With r2SCAN, we obtain for ZrPbO3 [R-3, no. 148] (uniaxial strain ∥ [0001]: +0.5%) a cell volume per atom of 17 A^3/atom. Experimentally, unstrained ZrPbO3 (Pbam) has a volume of 14.25 Å³/atom (300 K, diffraction).
Calculations on B3P2As [Pmm2, no. 25] with PET-OMat-S (machine-learned potential) yield a bulk elastic modulus of 141 GPa.